First-principles data

- wurtzite InP: PBEsol volume 25.3 Å³/atom; vs measured: InP (F-43m): volume 25.03 Å³/atom (diffraction)